Simulation summary

DFT (r2SCAN) run on Zn2GaPN4 in No. 4 finished: net moment = 0.0 μB per atom
r²SCANh run on CaCoSc2SbI4 in No. 160 finished: calculated band gap = 1.4 eV
DFT (r2SCAN) run on RbNaCu2Te2 in No. 164 finished: shear modulus = 21 GPa, Young's modulus = 51 GPa
DFT (r2SCAN) run on Hf2ZrAl in I4/mmm finished: net moment = 0.0 μB per atom
DFT (r2SCAN) run on Cs2NiAs2 in No. 63 finished: bulk modulus = 20 GPa
the study of a defect in HSE06 (with r²SCAN's lattice and size correction) run on La4Ga6O15 in No. 46, V_O finished: distance of the anion vacancy's deepest level from a band edge, by HSE06 = 0.93 eV, defect's donor level by HSE06, below the conduction-band bottom = 0.93 eV
hybrid DFT (HSE06) run on zincblende cadmium selenide in No. 216 finished: calculated band gap = 1.5 eV [experiment: band gap 1.7 eV (zincblende, 300 K)]
hybrid DFT (HSE06) run on Ba3Cu2Sc2O5Se2 in No. 139 finished: calculated band gap = 2.8 eV [experiment: band gap 3.09 eV (powder, diffuse reflectance)]
r²SCAN+rVV10 run on RuO2 (ruthenium dioxide) in No. 62, (013)-oriented surface finished: surface energy = 1.4 J/m²
DFT (r2SCAN) run on LiSc2Hf4Hg2B12 in No. 164 finished: energy of formation = -0.8 eV per atom
DFT (r2SCAN) run on Li2LuHfN3 in No. 160, V_N^0, N-rich finished: defect formation energy = 4.2 eV
hybrid DFT (HSE06) run on Tb2FeSe4 in No. 62 (remark: 4f levels left out) finished: calculated least direct gap = 2.28 eV
r²SCAN+rVV10 run on NaSi3BO8 in P-1 finished: energy of formation = -2.9 eV per atom
r²SCAN+rVV10 run on CuHgAlSe3 in No. 20 finished: energy of formation = -0.6 eV per atom
DFT (r2SCAN) run on beta-strontium uranate(101) finished: surface energy = 0.9 J/m²
r²SCAN+rVV10 run on GeSe2 (germanium diselenide) in No. 227 finished: energy of formation = -0.2 eV per atom [experiment: GeSe2 (phase not stated): formation enthalpy -90 kJ/mol, or -0.311 eV/atom (298 K)]